At the HSEsol level, a neutral Ti vacancy in TiP2S6 [Fdd2] (36-atom cell) shows a calculated largest eigenvalue gap in the neighborhood of the Fermi level of 1.802 eV and a calculated electronic gap between occupied and empty levels of 1.802 eV.
Experiment gives Cu2CdGeSe4 (I-42m) a band gap of 1.29 eV (α, stannite type). According to PBEsol, stannite Cu2CdGeSe4 [I-42m] has a calculated largest eigenvalue gap in the neighborhood of the Fermi level of 0.224 eV and a calculated electronic gap between occupied and empty levels of 0.000 eV.
In the lab, undoped NiPS3 (C2/m) shows a band gap of 1.6 eV. At the PBE+D3(BJ) level, Cl substituting for S (site 1 of 2) in NiPS3 [C2/m] (1 in 18) shows a calculated largest eigenvalue gap in the neighborhood of the Fermi level of 0.229 eV and a calculated electronic gap between occupied and empty levels of 0.000 eV.
According to LDA, neutral V_Sn (site 1 of 2) in trigonal Ba₂SrSn₃O₉ [P3̄m1] (supercell size: 30 atoms) has a calculated largest eigenvalue gap in the neighborhood of the Fermi level of 0.866 eV and a calculated electronic gap between occupied and empty levels of 0.000 eV.
At the r2SCAN0 level, trigonal ScGe₂SbTe₅ [P3m1] shows a calculated largest eigenvalue gap in the neighborhood of the Fermi level of 1.310 eV and a calculated electronic gap between occupied and empty levels of 1.310 eV.
According to rVV10, rhombohedral ZnPtF₆ [R3̄] has a calculated largest eigenvalue gap in the neighborhood of the Fermi level of 2.158 eV and a calculated electronic gap between occupied and empty levels of 2.158 eV.
At the r²SCAN level, neutral V_H in cubic NaLiSiH₆ [F4̄3m] (supercell size: 36 atoms) shows a calculated largest eigenvalue gap in the neighborhood of the Fermi level of 1.113 eV and a calculated electronic gap between occupied and empty levels of 0.411 eV.
According to PBE, trigonal GeSi₃ [P3m1] has a calculated largest eigenvalue gap in the neighborhood of the Fermi level of 0.629 eV and a calculated electronic gap between occupied and empty levels of 0.629 eV.
In the lab, undoped InGaO3 (β-Ga2O3 type, C2/m) shows a band gap of 3.3 eV (approximate). According to PBEsol, W_In in rhombohedral InGaO₃ [R32] (substituted fraction x = 1/8) (remark: doubtful: the moment doesn't fit the electron count, so bands are partly filled on this k-mesh) has a calculated largest eigenvalue gap in the neighborhood of the Fermi level of 1.629 eV and a calculated electronic gap between occupied and empty levels of 0.000 eV.
At the HSE06@PBE level, trigonal Al₄TeSe₂S [P3m1] shows a calculated largest eigenvalue gap in the neighborhood of the Fermi level of 1.204 eV and a calculated electronic gap between occupied and empty levels of 1.204 eV.
At the LDA level, a neutral In vacancy (site 1 of 2) in BiIn2GaO6 [R3] (30-atom cell) shows a calculated largest eigenvalue gap in the neighborhood of the Fermi level of 1.348 eV and a calculated electronic gap between occupied and empty levels of 0.000 eV.
According to r2SCAN+D3(BJ)-ATM, Cd substituting for Sc in ScSbO4 [I-4] (1 in 8) has a calculated largest eigenvalue gap in the neighborhood of the Fermi level of 3.446 eV and a calculated electronic gap between occupied and empty levels of 0.497 eV.
According to LDA, Sb substituting for Ge (site 2 of 4) in Ge4STeSe2 [Pm] (1 in 16) has a calculated largest eigenvalue gap in the neighborhood of the Fermi level of 0.519 eV and a calculated electronic gap between occupied and empty levels of 0.000 eV.
In experiments on Tl3AsSe3 (R3m), the band gap is 1.3 eV. According to r²SCAN, rhombohedral Tl₃AsSe₃ [R3m] has a calculated largest eigenvalue gap in the neighborhood of the Fermi level of 1.004 eV and a calculated electronic gap between occupied and empty levels of 1.004 eV.
At the PBE level, Sb_Se (site 4 of 5) in monoclinic W₄Se₅Te₃ [Cm] (substituted fraction x = 1/10) shows a calculated largest eigenvalue gap in the neighborhood of the Fermi level of 0.583 eV and a calculated electronic gap between occupied and empty levels of 0.000 eV.
According to HSE06, rhombohedral LaN₃O₆ [R3m] has a calculated largest eigenvalue gap in the neighborhood of the Fermi level of 4.133 eV and a calculated electronic gap between occupied and empty levels of 4.133 eV.